When triclinic W$_{7}$PoO$_{24}$ (P-1, triclinic) is calculated with r²SCAN+U, the B$_{0}$ is 55 GPa. When monoclinic La$_{17}$GdCu$_{6}$O$_{36}$ (Cm, monoclinic) is calculated with r²SCAN+U, the B$_{0}$ is 128 GPa. We ran r2SCAN on trigonal BaZn$_{2}$B$_{3}$As$_{2}$N$_{3}$ (P321, trigonal) and found that its B$_{0}$ is 59 GPa. We ran r2SCAN on rhombohedral SrCaBN$_{2}$Cl (R3m, rhombohedral) and found that its B$_{0}$ is 55 GPa. We ran r2SCAN on orthorhombic HfOI$_{2}$ (Immm, orthorhombic) and found that its B$_{0}$ is 29 GPa. When tetragonal Ta$_{4}$Rh$_{9}$Pt$_{7}$ (P4/mmm, tetragonal) is calculated with PBEsol, the B$_{0}$ is 292 GPa. We ran r²SCAN+rVV10 on SrCu2SiS4 (I-42m) and found that its B$_{0}$ is 69 GPa. We ran r2SCAN on cubic Zn$_{4}$Ga$_{6}$O$_{12}$S (I-43m, cubic) and found that its B$_{0}$ is 111 GPa. When monoclinic Rh$_{2}$TiGa (C2/m, monoclinic) is calculated with PBEsol, the B$_{0}$ is 217 GPa. When monoclinic Pr$_{2}$TiN$_{3}$ (C2/c, monoclinic) is calculated with r2SCAN, the B$_{0}$ is 135 GPa. We ran r²SCAN+rVV10 on Ga2Al2GeSb2Te (C2) and found that its B$_{0}$ is 56 GPa. We ran r²SCAN+U on FeOF (Cmmm) and found that its B$_{0}$ is 157 GPa. We ran r2SCAN on CsN₁₆Si₈Ta₃W (P6̄m2, No. 187) and found that its B$_{0}$ is 96 GPa. When hexagonal GdIr$_{3}$Sn$_{2}$ (P6mm, hexagonal) is calculated with r2SCAN, the B$_{0}$ is 149 GPa. When monoclinic Ni$_{2}$Te$_{3}$O$_{8}$ (C2/c, monoclinic) is calculated with r²SCAN+U, the B$_{0}$ is 57 GPa. We ran r2SCAN on rhombohedral SrCa$_{3}$Hf$_{4}$O$_{12}$ (R3c, rhombohedral) and found that its B$_{0}$ is 163 GPa. We ran r²SCAN+rVV10 on trigonal ordered PtTe$_{1.5}$S$_{0.5}$ (P-3m1, trigonal) and found that its B$_{0}$ is 53 GPa. We ran r2SCAN on orthorhombic NiIn$_{3}$ (Cmcm, orthorhombic) and found that its B$_{0}$ is 76 GPa. When cubic WTeO$_{6}$ (Pn-3, cubic) is calculated with r²SCAN+U+rVV10, the B$_{0}$ is 105 GPa. When rhombohedral YScN$_{2}$ (R-3m, rhombohedral) is calculated with r²SCAN+rVV10, the B$_{0}$ is 191 GPa. We ran r2SCAN on rhombohedral BaHgO$_{2}$ (R-3m, rhombohedral) and found that its B$_{0}$ is 52 GPa. We ran r²SCAN+U+rVV10 on Ni₂O₁₄Re₂SnTe (P3, No. 143) and found that its B$_{0}$ is 60 GPa. We ran r2SCAN on NiAs-type RhBi (P63/mmc) and found that its B$_{0}$ is 128 GPa. When rhombohedral BaZrAs$_{2}$ (R-3m, rhombohedral) is calculated with r2SCAN, the B$_{0}$ is 68 GPa. When monoclinic Fe$_{2}$MnGa (P2$_{1}$/m, monoclinic) is calculated with r2SCAN, the B$_{0}$ is 136 GPa. We ran r2SCAN on triclinic Zr$_{10}$ON$_{10}$ (P1, triclinic) and found that its B$_{0}$ is 228 GPa. When orthorhombic BeGaAl$_{2}$GeN$_{5}$ (Cmc2$_{1}$, orthorhombic) is calculated with r2SCAN, the B$_{0}$ is 205 GPa. We ran r²SCAN+rVV10 on monoclinic Cs$_{2}$Nb$_{3}$F$_{9}$ (C2/m, monoclinic) and found that its B$_{0}$ is 21 GPa. We ran PBEsol on K2BeF4 (Pnma) and found that its B$_{0}$ is 31 GPa. We ran r2SCAN on tetragonal Ta$_{2}$Ir$_{8}$Si (P4/mmm, tetragonal) and found that its B$_{0}$ is 321 GPa. We ran r2SCAN on Ta8Si3B12 (P-62m) and found that its B$_{0}$ is 257 GPa. We ran r2SCAN on β-MoB2 (R-3m) and found that its B$_{0}$ is 312 GPa. In experiments on it, the bulk modulus is 296 GPa (powder, synchrotron XRD in diamond anvil cell).